bcc Fe by WC => calculated bandgap energy 0.00 eV [measured: band gap = 0 eV (a metal, no gap)]
Ca3Cu2Zn2P4 (P-3m1) by r2SCAN0 => volume per atom 18.7 Å^3/atom [measured: volume = 18.71 Å³/atom (diffraction)]